AgIn2 (space group P4/mmm) by DFT-PBEsol -> intrinsic resistivity at 300 K 10 μΩ·cm
Zr2AgAl (space group Pmmm) by DFT-PBEsol -> intrinsic resistivity at 300 K 27 μΩ·cm
TiNb4 (space group R-3m) by DFT-PBEsol -> intrinsic resistivity at 300 K 48 μΩ·cm
Ti3Zn2Si (space group P4/mmm), constrained to the Ti3Zn2Ga lattice by DFT-r2SCAN -> intrinsic resistivity at 300 K 39 μΩ·cm
BaSr2Ca3 (space group P4/mmm) by DFT-PBEsol (remark: doubtful) -> intrinsic resistivity at 300 K 87 μΩ·cm
ZnYScAl (space group F-43m) by DFT-r2SCAN -> intrinsic resistivity at 300 K 28 μΩ·cm
Nb4AuC2S (space group P-6m2) by DFT-PBEsol -> intrinsic resistivity at 300 K 37 μΩ·cm
trititanium aluminide (space group I4/mmm) by DFT-PBEsol -> intrinsic resistivity at 300 K 48 μΩ·cm [experiment: Ti3Al (P63/mmc): resistivity = 118 μΩ cm (295 K)]
Ti2HfSn (space group Cmcm), on the lattice of Ti2TaSn by DFT-PBEsol -> intrinsic resistivity at 300 K 45 μΩ·cm
RuCuAl2 (space group Fm-3m) by DFT-r2SCAN -> intrinsic resistivity at 300 K 10 μΩ·cm
Sc3ZnAl2 (space group P4/mmm) by DFT-PBEsol -> intrinsic resistivity at 300 K 23 μΩ·cm
PtPdCuSn (space group I-4m2) by DFT-PBEsol -> intrinsic resistivity at 300 K 8 μΩ·cm
Ti2NbTa3N6 (space group R3), on the lattice of Ti2NbMo3N6 by DFT-r2SCAN (remark: doubtful: differences from other cells or methods may come from unequal k-meshes, smearings or other settings) -> intrinsic resistivity at 300 K 25 μΩ·cm
Pd2AuSn2 (space group P3m1) by DFT-PBEsol -> intrinsic resistivity at 300 K 18 μΩ·cm
Ni6Zn2N (space group Fm-3m) by DFT-r2SCAN -> intrinsic resistivity at 300 K 35 μΩ·cm
V3W5 (space group Im-3m), constrained to the Nb3W5 lattice by DFT-r2SCAN -> intrinsic resistivity at 300 K 9 μΩ·cm
Y2Ti2GeSi (space group P4mm) by DFT-r2SCAN -> intrinsic resistivity at 300 K 67 μΩ·cm
Mg3CuGa3Ge2 (space group P-62m) by DFT-r2SCAN -> intrinsic resistivity at 300 K 18 μΩ·cm
Mo2CSi (space group Imm2) by DFT-PBEsol (remark: doubtful: the cells may differ in a second way, such as a distortion that only some of them made, so their differences needn't come from the stated change) -> intrinsic resistivity at 300 K 40 μΩ·cm
ZnNi4AlP (space group P4/mmm) by DFT-r2SCAN -> intrinsic resistivity at 300 K 15 μΩ·cm
LaNiCuZn (space group R3m) by DFT-r2SCAN -> intrinsic resistivity at 300 K 35 μΩ·cm
BaMgZn (space group P4/nmm) by DFT-PBEsol -> intrinsic resistivity at 300 K 34 μΩ·cm
ZrRuGa (space group P-62m) by DFT-PBEsol -> intrinsic resistivity at 300 K 71 μΩ·cm
Mg6CdZn (space group I4/mmm) by DFT-r2SCAN -> intrinsic resistivity at 300 K 5 μΩ·cm